Computed values

Compound  Space group  System  experiment  Functional  Result
CoIn₂  Fddd, no. 70  -0.75% uniaxial strain along [001]  unstrained CoIn2 (Fddd): volume 18.46 Å³/atom (diffraction)  DFT-PBEsol  volume 17.6 Å³/atom
RbInI₄O₁₂  C2, no. 5  +1% biaxial strain in the (001) plane  -  PET-OMAD-S (machine-learned potential)  volume 17.1 Å³/atom
Zn₄P₂ClI  R-3m, no. 166  -  -  PET-MAD-S 1.6 (machine-learned potential)  lowest optical phonon at the zone centre (negative if imaginary) -90.42 cm⁻¹
ruthenium disulfide (RuS₂)  P-3m1, no. 164  -  -  r2SCAN+D3(BJ)  density of states within about 0.2 eV of the Fermi level 1.264 states/eV per atom; mean Fermi velocity 2.366 10⁵ m/s; energy relative to the pyrite structure 472.1 meV/atom